Computed values

We ran r2SCAN meta-GGA on Rb2KInI4 (P2/m) and found that its mean atomic volume is 47.2 Å^3/atom.
We ran DFT-LDA on WC-type ZrSe (P-6m2) and found that its mean atomic volume is 19.1 Å^3/atom.
When unstrained NbNi3 (I4/mmm) is measured, the volume is 12.14 Å³/atom (diffraction). We ran MS-PBEl on gamma''-NbNi3 (I4/mmm, tetragonal) (+2% uniaxial strain along [001]) and found that its mean atomic volume is 12.1 Å^3/atom.
We ran r2SCAN meta-GGA on La2AlTe (Cmcm) and found that its mean atomic volume is 32.5 Å^3/atom.
When AsNb8P7 (Cmm2, orthorhombic) (+1.6% biaxial strain in the (010) plane) is calculated with MACE-MPA-0 (machine-learned potential), the mean atomic volume is 16.1 Å^3/atom.
When Cr2NTa (Cmmm, orthorhombic) is calculated with DFT (PBEsol), the mean atomic volume is 11.4 Å^3/atom.
When Cu3Au-type CdPt3 (-1.6% biaxial strain in the (001) plane) is calculated with HSE06 hybrid DFT, the mean atomic volume is 15.8 Å^3/atom.
We ran DFT-LDA on TaMoCo2 (Cmmm) and found that its mean atomic volume is 12.7 Å^3/atom.